Calculated properties

Compound; Symmetry; System; Method; Remark; Volume [Å³/atom]; measured
γ-TiAl; -; +1.5% [110] uniaxial strain; MACE-MPA-0 (machine-learned potential); -; 16.2; -
Pt2ZnGa2; P-3m1; -; HISS+SOC; -; 16.0; -
TiCo4Al3; I4/mmm, #139; external pressure of 9 GPa; EAM (force field); -; 12.7; -
beta1-Cu3Al; -; -; r2SCAN; -; 12.1; -
In3VO7; R3m, #160; (0001) in-plane biaxial strain of +1%; PET-MAD-S 1.6+D3(BJ) (machine-learned potential); -; 14.7; -
La3In4Ge2; C2/m, #12; -; r2SCAN; -; 27.9; -
UBi2O6; P-3m1, #164; (0001) in-plane biaxial strain of +1%; SevenNet-0+D3(BJ) (machine-learned potential); -; 14.1; -
CaAg2Sn2; I4/mmm, #139; -; PBEsol; -; 23.8; -
Mg2CdZnTe4; C2; -; r2SCAN; -; 32.7; -
Ti2Ir2SiGe; P2_1/m, #11; external pressure of 8 GPa; r2SCAN; -; 14.3; -
RePd5Ge; P4/mmm, #123; -; PBEsol; -; 15.1; -
SiAsH6F; R3m, #160; -; rev-vdW-DF2; -; 15.3; -
Pu4CeCo3; I4/mcm, #140; -; r2SCAN; doubtful; 20.8; volume 19.37 Å³/atom (diffraction)
Hf2S3Te; P3m1; -; vdW-DF3-opt2; -; 23.7; -
MgGa2SiO6; P-6m2, #187; -; rev-vdW-DF2; -; 10.2; -
Co2Ni2GeSi; P4mm, #99; -; SevenNet-l3i5 (machine-learned potential); -; 11.7; -
Ca2Nb2O7; C2/m; -2% biaxial strain in the (001) plane; MACE-MPA-0 (machine-learned potential); -; 16.4; unstrained Ca2Nb2O7 (Pna21): volume 12.72 Å³/atom (diffraction)
PdCo2Sn4; C2/m, #12; -; MACE-MPA-0 (machine-learned potential); -; 18.9; -
FeCu12In3; P4/mmm, #123; +3% [100] uniaxial strain; SevenNet-l3i5 (machine-learned potential); -; 13.9; -
Al3GaBP5; Cm; +1% uniaxial strain along [001]; GFN1-xTB (tight binding); -; 19.7; -
In2Ga4AlSb7; R3m, #160; (11-20) in-plane biaxial strain of +1.5%; r2SCAN; -; 31.4; -
GdCr2Ge2; I4/mmm, #139; -; rMS-RPBEl; -; 18.1; -
HfZr2VN4; Cm, #8; +0.75% [100] uniaxial strain; r2SCAN; -; 11.4; -
Nb8Co4SnSb3; Cm, #8; (100) in-plane biaxial strain of -3.6%; PBEsol; -; 16.7; -